| Formula | Space group | Case | lab value | Theory | Remark | Result |
|---|---|---|---|---|---|---|
| TiRu3O8 | P2/m | - | - | PBE | - | N(E) within ~0.4 eV of EF 0.610 states/eV per atom |
| ScAlN2 | R-3m | - | - | rev-vdW-DF2 | - | lowest q = 0 optical phonon frequency ν_opt (minus sign if imaginary) 211.2 cm-1 |
| Mg2Zn2SeTe3 | Pm | +3% isotropic strain within the (001) plane | - | GLLB-SC | - | conduction-band effective mass 0.14 m0 |
| Nb2CrN3 | P-6m2 | - | - | PET-OMat-S (machine-learned potential) | - | polycrystalline shear modulus in the Voigt-Reuss-Hill approximation 157.3 GPa; isotropic Young's modulus in the Voigt–Reuss–Hill (VRH) scheme 395.6 GPa; single-crystal elastic constant C11 490.9 GPa; single-crystal elastic constant C12 139.2 GPa; single-crystal elastic constant C13 129.4 GPa; single-crystal elastic constant C33 690.1 GPa |
| HfSnS4 | Pmma | - | - | PET-OMAD-S (machine-learned potential) | - | energy relative to the I-4m2 ordering -4.008 meV atom⁻¹ |
| Ba2SrTi3O9 | Cm | -1% isotropic strain within the (001) plane | - | r2SCAN | - | conduction-band effective mass 0.77 m0 |
| Cd2ZnTe3 | I-4m2 | - | - | Stillinger-Weber (force field) | - | bulk elastic modulus 46 GPa |
| bcc Ta | - | at 2 GPa | Ta (Im-3m) at ambient pressure: Poisson's ratio 0.34 (polycrystal, annealed, commercial purity), longitudinal speed of sound 4.1 km/s (polycrystal, 293 K), transverse speed of sound 2036 m/s (293 K); Ta (bcc, Im-3m) at ambient pressure: C44 82.5 GPa (298 K), Debye temperature 230 K (calorimetric) | PBEsol | - | single-crystal elastic constant C44 78.41 GPa; isotropic Poisson ratio (VRH) 0.351; speed of sound (longitudinal, polycrystalline) 4.257 km s⁻¹; transverse elastic wave velocity in the polycrystal 2.040 km s⁻¹; Debye temperature (elastic) 263.2 K |
| PtCo3GeS2 | R-3m | - | - | LDA | - | N(E) within ~0.2 eV of EF 1.129 states/eV per atom; spin polarization ratio near the Fermi energy 1.30 %; highest spin magnetic moment among all atomic sites 0.457 μB |
| hexagonal BN | - | starting from the P63/mmc structure | formation enthalpy -60.2 kcal/mol (hexagonal, 298 K, fluorine combustion calorimetry) | LDA | - | formation energy per atom -1.55 eV per atom |
| GeSnO4 | P312 | - | - | MACE-MPA-0+D3(BJ) (machine-learned potential) | - | formation energy per atom -1.61 eV per atom |
| In4Al2B2Sb3As5 | Amm2 | - | - | r2SCAN+rVV10 | doubtful: it includes the strain energy of another functional's geometry | formation energy per atom -0.08 eV per atom |
| VSn3S7Se | P3m1 | +1% biaxial strain in the (0001) plane | - | LDA | - | N(E) within ~0.4 eV of EF 0.313 states/eV per atom; spin polarization ratio near the Fermi energy 69.20 %; highest spin magnetic moment among all atomic sites 1.562 μB |
| Ba3LuV4O12 | R-3m | - | - | PBE+U | - | unit-cell parameter a 11.13 Å; c 6.944 Å |
| NaBa4Bi3O | I4/mcm | - | - | LDA | doubtful: it includes the strain energy of another functional's geometry | formation energy per atom -1.43 eV per atom |
| SnSi3 | R3m | uniaxial strain ε = +1.5% along [0001] | - | PBEsol | - | lowest q = 0 optical phonon frequency ν_opt (minus sign if imaginary) 76.07 cm-1 |
| FeZn3Si2O8 | P21/c | - | - | PBE+U | - | unit-cell parameter a 4.876 Å; cell length b 10.47 Å; c 7.751 Å; conventional unit cell angle β 128.1 degrees |
| ZrSi2O6 | C2 | under uniaxial strain of +2% in the [100] direction, other dimensions fixed | - | PBE | - | conduction-band effective mass 0.73 m0 |
| AuCu3Sn4 | C2/m | - | - | MS2 | doubtful: it includes the strain energy of another functional's geometry | formation energy per atom -0.14 eV per atom |
| Fe3CoPtNi | P4mm | +0.5% biaxial strain in the (001) plane | - | PBEsol | - | total magnetic moment per atom 1.80 μB per atom |
| HfTiN2 | P-6m2 | +2% uniaxial strain along [1-100] | - | PBEsol | - | mean transverse normal strain -0.390 % |
| ZrTiO4 | P2_1/m | at 6 GPa | ZrTiO4 (alloy, Pbcn) at ambient pressure: band gap 3.65 eV (diffuse reflectance at room temperature) | PBEsol | - | theoretical minimum direct band gap 2.941 eV |
| Mo2SeTe3 | P3m1 | uniaxial strain ε = +1% along [11-20] | - | rev-vdW-DF2 | - | V/N 24.2 Å^3/atom |
| Hf2TiN3 | I4/mmm | - | - | TPSS | - | N(E) within ~0.2 eV of EF 0.335 states/eV per atom |